First-principles data

1. BaPbSn2O6 in P4/mmm: MACE-MPA-0 (machine-learned potential) (remark: without LO-TO splitting) ω_max(Γ) 664 cm-1
2. GaP: PET-OMAD-S (machine-learned potential) Vickers hardness (empirical model) 6.794 GPa, longitudinal sound speed in the polycrystalline material 5.769 km/s, isotropic aggregate V_S 3.289 km/s, θ_D^el 400.3 K [measured: hardness = 940 kgf/mm² (zincblende), longitudinal speed of sound = 6.32 km/s (298 K), transverse speed of sound = 3.75 km/s, Debye temperature = 444 K (from the low-temperature elastic constants, on a single crystal)]
3. rhombohedral Co4NiSi10 in R-3m, no. 166, biaxially strained by +1.6% in the (10-10) plane: GFN1-xTB (tight binding) E_strained − E_unstrained 3.896 meV/atom, mean in-plane stress (negative in compression) 2.706 GPa
4. Pb2FeNbO6 in Pmm2, on the lattice of Ba2FeNbO6: r²SCAN magnetic moment per atom 0.49 μB/atom
5. tetragonal Pb2HfSnO6 in P4/mmm, no. 123: PW91 (remark: doubtful: it includes the strain energy of another functional's geometry) ΔH_f -1.96 eV per atom
6. SnGeC8 in R3m: SevenNet-0 (machine-learned potential) lowest ω_opt(Γ) (< 0 if imaginary) 75.45 cm-1
7. Sn3S2Se4 in C2/m, C2/m order with 44% unlike pairs: PBE+D3(BJ) ΔH_f -0.42 eV per atom
8. FeCo3 in Pmm2: rev-vdW-DF2 magnetic moment per atom 1.75 μB/atom
9. ZrRuSi in P-62m: GGA-PBEsol atomic volume 15.6 Å^3/atom [measured: volume = 15.78 Å³/atom (diffraction)]
10. orthorhombic CrO3 in Ama2, no. 40, +1.6% biaxial strain in (010), no Poisson relaxation: PBE+D3(BJ) (remark: doubtful) direction-averaged hole mass m_h (harmonic mean) 2.732 m0
11. tetragonal TaAl3 in I4/mmm, no. 139, lattice parameters set to HfAl3 values: GGA-PBE (ρλ)_c 36.34 10⁻¹⁶ Ω m²
12. ZrI5 in Cmcm: DFT-LDA atomic volume 35.7 Å^3/atom